DFT results

crystal  symmetry  system  theory  remark  result  experiment
iridium  -  (0001)-oriented film, about 13 Å thick  HSE06 hybrid DFT  -  calculated VBM–CBM gap 0.0 eV  -
MoWPt2Pd2  Pmm2  -  MS1  doubtful: it includes the strain energy of another functional's geometry  E_form -0.3 eV atom⁻¹  -
monoclinic TiHf₂TaSe₈  P2/m, No. 10  -  vdW-DF2  -  density of states within about 0.4 eV of the Fermi energy 0.423 states/eV per atom  -
monoclinic PbSnSSe  Cm, No. 8  (0 1 0) slab, 12.6 Å film  HSE06 hybrid DFT  -  γ_surf 0.1 J m⁻²  -
monoclinic lead hafnate  P2₁/m, No. 11  (0 1 0) slab, 6.9 Å film  HSE06 hybrid DFT  -  calculated VBM–CBM gap 4.2 eV  bulk PbHfO3 (perovskite, Pbam): band gap 3.4 eV (optical measurement)
tetragonal Ti₂Ru₃Al  P4/mmm, No. 123  -  DFT (PBEsol)  -  density of states within about 0.2 eV of the Fermi energy 0.406 states/eV per atom  -
cubic MgScNiCu  F4̄3m, No. 216  hafnium incorporated on the scandium sublattice (HfSc), 1 in 8  SG4  -  substitutional energy 0.0 eV  -
cubic MgZrIrAl  F4̄3m, No. 216  yttrium incorporated on the zirconium sublattice (YZr), 1 in 8  HSE06 hybrid DFT  -  calculated largest E_g near the Fermi energy 1.234 eV; calculated highest occupied to lowest unoccupied eigenvalue gap 0.000 eV  -